crystal, symmetry, system, functional, remark, result, measured
NbIr3, Pm-3m, -, GGA-PBEsol, -, Γ-point frequency of the computational cell's topmost phonon branch 217.4 cm⁻¹; Voigt-Reuss-Hill Poisson ratio ν_VRH 0.232; longitudinal wave velocity of the polycrystalline aggregate 5.862 km s⁻¹; transverse sound velocity vt of the polycrystalline aggregate 3.463 km s⁻¹; elastic Debye temperature θD 467.0 K, -
wurtzite BeO, P63mc, -, r²SCAN, -, theoretical smallest valence-to-conduction band gap at the same k-point 8.523 eV, band gap 10.6 eV (wurtzite)
GaAl2P2Sb, "I-4m2, tetragonal", -, PBEsol+D3(BJ), -, reciprocal of the direction-averaged inverse hole effective mass 0.229 m_0, -
fluorite CdF2, Fm-3m, at 3 GPa, GGA-PBEsol, -, theoretical band gap 2.98 eV, "CdF2 (cubic fluorite, Fm-3m) at ambient pressure: band gap 8.0 eV"
CaMg2Bi2, "P-3m1, trigonal", at 1 gigapascals, GGA-PBEsol, -, unit cell dimension a 4.698 Å; c-axis length 7.521 Å; theoretical density 5.852 g/cm³; average nearest-neighbor distance 2.965 Å; shortest Ca nearest-neighbour distance 3.242 Å; longest Ca–neighbour distance in the first coordination sphere 3.242 Å, "CaMg2Bi2 (Al2CaSi2 type, P-3m1) at ambient pressure: density 5.8 g/cm³ (direct density measurement); CaMg2Bi2 (trigonal CaAl2Si2-type, P-3m1) at ambient pressure: a = 4.724 Å (300 K, powder XRD)"
rock salt BaS, "Fm-3m, cubic", -, GW (G₀W₀@LDA), -, theoretical smallest valence-to-conduction band gap at the same k-point 3.702 eV, "smallest direct gap 3.94 eV (NaCl type, single crystal, 2 K, direct gap at X point)"
Na3AgBr4, "Pm-3m, cubic", -, r2SCAN+D3(BJ), -, V/N 24.9 Å3/atom, -
α-Sn, -, -, GGA-PBEsol, -, bulk modulus B 41 GPa, bulk modulus 42.6 GPa (α (diamond cubic))
cubic K3Bi, "Fm-3m, cubic", at 1 gigapascals, r²SCAN, doubtful, theoretical band gap 0.95 eV, -
hcp La, -, at 8 gigapascals, WC, doubtful, D(E) averaged from about 0.2 eV below to about 0.2 eV above EF 1.331 states/eV per atom, -
IrCu, P-6m2, -, r²SCAN, without LO-TO splitting, highest phonon wavenumber at q = 0 (without LO–TO splitting) 244 cm⁻¹, -
HfVNbN3, "I4mm, tetragonal", lattice parameters set to HfTiNbN3 values, GGA-PBE, -, D(E) averaged from about 0.2 eV below to about 0.2 eV above EF 0.555 states/eV per atom, -